At the MS-B86bl level, the barium ruthenium nitride BaRuN (P4₂/mmc) shows a density of states within about 0.2 eV of the Fermi level of 0.449 states/eV per atom.

At the r2SCAN level, Ir5Al3 (Cmmm) (on the lattice of Pt5Al3) shows a density of states within about 0.2 eV of the Fermi level of 0.775 states/eV per atom.

According to r2SCAN, the Y-Ag-Al compound Y₃Ag₂Al (P3̄m1) has a density of states within about 0.2 eV of the Fermi level of 0.679 states/eV per atom, a Drude plasma energy (mean over directions) of 3.030 eV, a Drude plasma energy (in the basal plane) of 3.259 eV, a Drude plasma energy (along c) of 2.509 eV, a resistivity times mean free path, ρλ (mean over directions) of 20.49 10⁻¹⁶ Ω m² and a resistivity times mean free path, ρλ (in the basal plane) of 17.94 10⁻¹⁶ Ω m².

At the HSE06 level, Sn2SiC (P3m1) shows a density of states within about 0.2 eV of the Fermi level of 0.083 states/eV per atom.

At the HSE12s level, the vanadium gallium carbide V₂GaC (P6₃/mmc) shows a density of states within about 0.2 eV of the Fermi level of 0.473 states/eV per atom.

Measurements on Mo (Im-3m) find a product of resistivity and mean free path of 7.7 10⁻¹⁶ Ω m² (film, 295 K, by Fuchs' model, Fuchs-Sondheimer fit of resistivity against thickness). Measurements on unstrained Mo (Im-3m) find a plasma energy of 7.5 eV. At the r2SCAN level, Mo (Im-3m) (+0.5% uniaxial strain along [110]) shows a density of states within about 0.2 eV of the Fermi level of 0.569 states/eV per atom, a mean Fermi velocity of 8.390 10⁵ m/s, a Drude plasma energy (mean over directions) of 8.639 eV, a resistivity times mean free path, ρλ (mean over directions) of 6.291 10⁻¹⁶ Ω m², an energy relative to the unstrained cell of 0.422 meV/atom and a uniaxial stress, positive in tension of 1.621 GPa.

At the AM05 level, the La-Ru-Zn compound La₃RuZn₂ (P4/mmm) (under biaxial strain of -0.8% in the (001) plane) shows a density of states within about 0.2 eV of the Fermi level of 1.087 states/eV per atom.

According to BEEF-vdW, the scandium hafnium nitride ScHf₂N₃ (Immm) has a density of states within about 0.2 eV of the Fermi level of 0.258 states/eV per atom.